r2SCAN gives hemimorphite (Zn4Si2O7(OH)2·H2O) an energy of formation of -1.9 eV/atom. In experiments on Zn4Si2O7(OH)2·H2O (Imm2), the formation enthalpy is -3865 kJ/mol for Zn4Si2H4O10 (298.15 K, melt solution calorimetry). HSE06 predicts that Ba2Ca2Bi2S [I4/mmm] has a computed least direct gap of 1.02 eV, a density of 5.24 g/cm³ and an energy above competing phases of -26 meV/atom. r2SCAN predicts that trigonal BaLa4Ti4O15 [P3c1] has a density of 6.14 g/cm³, an energy above competing phases of 11 meV/atom and a cohesive energy of 6.89 eV/atom. HSE06 with spin-orbit coupling where it matters, at 300 K gives α-Na2PtO3 [C2/c] a density-of-states mass of the holes in HSE06 of 6.48 mₑ. r2SCAN gives orthorhombic CuMgVO4 [Cmcm] an energy of formation of -2.3 eV/atom. r2SCAN predicts that rhombohedral ordered Mg0.8Zn0.2Se [R3m] has a density of 3.63 g/cm³, an energy above competing phases of 13 meV/atom and a cohesive energy of 3.43 eV/atom. HSE06 predicts that BaMg2O3 [Immm] has a computed least direct gap of 4.93 eV. HSE06 gives sulvanite Cu3NbTe4 [P-43m] a computed band gap of 1.6 eV. r2SCAN+rVV10 predicts that Sc2OsZn [Fm-3m] has a shear modulus of 53 GPa and a Young's modulus of 140 GPa. r2SCAN+rVV10 predicts that tetragonal Ba4Zr3O10 [I4/mmm] has an energy of formation of -3.6 eV/atom. r2SCAN+rVV10 gives triclinic NbSe2Br2 [P-1] a volume of 26 Å³/atom. Experimentally, it has a volume of 26.08 Å³/atom (293 K, diffraction). r2SCAN+U predicts that trigonal LaCrTeO6 [P-31c] has a free path beyond which half of the heat is carried at 300 K by the Boltzmann equation in r2SCAN+U of 25.1 nm and a share of the heat-carrying phonons' scattering that is by four-phonon collisions at 300 K by the Boltzmann equation in r2SCAN+U of 4.4 %. HSE06 predicts that monoclinic SrSn(PO4)2 [C2/c] has a lattice thermal conductivity in its best direction at 300 K by the Boltzmann equation in HSE06 of 3.35 W/(m K). r2SCAN predicts that hexagonal BaZnSn [P63/mmc] has a volume of 32 Å³/atom. As measured, BaZnSn (P63/mmc) has a volume of 31.37 Å³/atom (diffraction). r2SCAN+rVV10 with the gap of HSE06, with independent particles gives orthorhombic RuGa2 [Fddd] a highest principal long-wave refractive index of 4.89 and an energy of the single oscillator that stands for its dispersion of 2.7 eV. r2SCAN+U+rVV10 gives orthorhombic MnVO4 [Imma] an energy of formation of -2.2 eV/atom.